compound	space group	functional	remark	energy of formation [eV per atom]	experiment
Li4Ba2As3P	Amm2, #38	DFT (PBEsol)	-	-0.86	-
CsMgBr3	P63/mmc	PBEsol+D3(BJ)	-	-2.08	-
AgInSn2	P4/mmm	MACE-MPA-0 (machine-learned potential)	-	0.02	-
Ba2AuN2	C2/c, #15	vdW-DF3-opt1	doubtful: it includes the strain energy of another functional's geometry	-0.72	-
MoWCo4Ni2	Cmmm	RPA@r2SCAN	-	0.05	-
Pd2Co2Ni2Ge3	Amm2, #38	SOGGA	-	-0.35	-
CsBiN	C2/m	r2SCAN+SOC	-	-0.34	-
RbMnP	P4/nmm	HSE06 hybrid DFT	doubtful: it includes the strain energy of another functional's geometry	-0.22	-
InGaSbBi	I212121, #24	DFT (PBEsol)	-	-0.02	-
MgRh3In2	P4/mmm, #123	DFT (PBEsol)	-	-0.48	-
TaPd3	P63/mmc	SevenNet-l3i5 (machine-learned potential)	-	-0.42	TaPd3 (I4/mmm): formation enthalpy -144.4 kJ/mol (direct synthesis calorimetry at 1473 K)
LaPtAuAl5	Imm2, #44	DFT (PBEsol)	-	-0.72	-
Nb5AlSn2	I4/mcm, #140	DFT (PBEsol)	-	-0.27	-
Sn2SbTeSe3	C2, #5	SevenNet-0 (machine-learned potential)	-	-0.31	-
CaPdMnGe2	I-4m2, #119	r2SCAN+rVV10	doubtful: it includes the strain energy of another functional's geometry	-0.65	-
Sr2CuO2ClBr	I4mm, #107	MACE-MPA-0 (machine-learned potential)	-	-2.15	-